cubic Li₂ZnGe [#216], structure relaxed at the r²SCAN level / r2SCAN0 / theoretical minimum direct band gap 2.11 eV
tetragonal pentamolybdenum trisilicide / PET-OMat (a learned potential that was trained on PBE), at its own relaxed structure and not DFT's / E_form -0.4 eV atom⁻¹ [experimental value: formation enthalpy = -285 kJ/mol (298 K)]
tetragonal silver indium diselenide / BLYP / unit-cell parameter a 6.337 Å / unit-cell parameter c 12.327 Å [experimental value: a = 6.102, c = 11.69 Å (chalcopyrite, 298 K)]
cubic UN (uranium mononitride) [#225] / PBEsol / unit-cell parameter a 4.811 Å [experimental value: a = 4.89 Å]
cubic lanthanum(III) oxide / vdW-DF2 / E_form -3.8 eV atom⁻¹ [experimental value: La2O3 (A-type hexagonal, P-3m1): formation enthalpy = -1793.7 kJ/mol]
dolomite calcium magnesium dicarbonate [#148], structure relaxed at the r²SCAN level / RPA (remark: Reuss's bound; only a stand-in for this quantity) / K0 96 GPa [experimental value: bulk modulus = 94.8 GPa (trigonal, 298 K, adiabatic, Hill average from measured single-crystal stiffnesses, ultrasonic pulse)]
monoclinic CaTe₂O₅ [#14] / revPBE / ε_inf 3.40
alpha-caesium chloride / r2SCAN+D3 / theoretical VBM–CBM gap 5.9 eV [experimental value: band gap = 8.4 eV (approximate, exciton absorption not clearly separated, optical absorption)]
LaRhO3 [Pnma] / B3LYP / volume per atom 13 Å3/atom [experimental value: volume = 12.43 Å³/atom (294 K, diffraction)]
HgTe [F-43m] / B3LYP / Γ-point TO mode frequency 90.2 cm^-1 [experimental value: zone-centre TO phonon = 116 cm⁻¹]
orthorhombic calcium tin oxide / r2SCAN+D3 / volume per atom 12 Å3/atom [experimental value: volume = 12.42 Å³/atom (diffraction)]
PbCl2-type barium diiodide / LAK / unit-cell parameter a 9.082 Å / unit-cell parameter b 5.438 Å / unit-cell parameter c 10.900 Å [experimental value: a = 8.922, b = 5.304, c = 10.695 Å (quoted from Brackett et al., on the paper's own axes)]